DFT results

orthorhombic MgIn [Amm2] was studied in PET-MAD-S 1.6 (machine-learned potential), where its average volume per atom equals 23 Å³ per atom. As measured, MgIn (P4/mmm) has a volume of 23.03 Å³/atom (diffraction). YInO3 [R32] was studied in DFT (PBEsol), where its average volume per atom equals 14 Å³ per atom. Measurements on YInO3 (P63cm) find a volume of 13.86 Å³/atom (diffraction). monoclinic ordered Al1.5Ga0.5O3 [Pm] was studied in DFT (PBEsol), where its average volume per atom equals 9 Å³ per atom. Within PET-OMAD-S (machine-learned potential), tetragonal Sc2InN3 [I4/mmm] is found to have an average volume per atom of 12 Å³ per atom. trigonal RhAsI [P3m1] was studied in PBE+D3(BJ), where its average volume per atom equals 22 Å³ per atom. chalcopyrite ZnGeP2 was studied in revPBE, where its average volume per atom equals 21 Å³ per atom. Experiment gives it a volume of 20.05 Å³/atom (diffraction). Within DFT (PBEsol), CaCl2-type CaBr2 [Pnnm] is found to have an average volume per atom of 32 Å³ per atom. When CaBr2 (Pnnm) is measured, the volume is 32.74 Å³/atom (diffraction). orthorhombic CsCNO [Pnma] was studied in DFT (PBEsol), where its average volume per atom equals 23 Å³ per atom. Within optB88-vdW, hexagonal WS2 [P63/mmc] is found to have an average volume per atom of 18 Å³ per atom. In experiments on WS2 (P63/mmc), the volume is 17.68 Å³/atom (diffraction). Within PET-OMat-S (machine-learned potential), orthorhombic ordered Zn0.6Cd0.4S0.8Te0.2 [Imm2] is found to have an average volume per atom of 24 Å³ per atom. Within PET-OMAD-S (machine-learned potential), tetragonal Ag2CaNI [P4/mmm] is found to have an average volume per atom of 19 Å³ per atom. Within SevenNet-l3i5+D3(BJ) (machine-learned potential), monoclinic ZrCl4 [P2/c] is found to have an average volume per atom of 28 Å³ per atom. When it is measured, the volume is 27.82 Å³/atom (diffraction). orthorhombic In3PAsSb [Imm2] was studied in r2SCAN meta-GGA, where its average volume per atom equals 30 Å³ per atom. monoclinic CoCu4 [C2/m] was studied in DFT (PBEsol), where its average volume per atom equals 11 Å³ per atom. monoclinic ordered Mg0.75Zn0.25O [C2/m] was studied in rigid-ion Morse (force field), where its average volume per atom equals 9 Å³ per atom. trigonal Ge5Si2C [P3m1] was studied in SevenNet-0 (machine-learned potential) (remark: doubtful: it relaxed to a cell whose proportions differ from the given one's by over 8%), where its average volume per atom equals 19 Å³ per atom.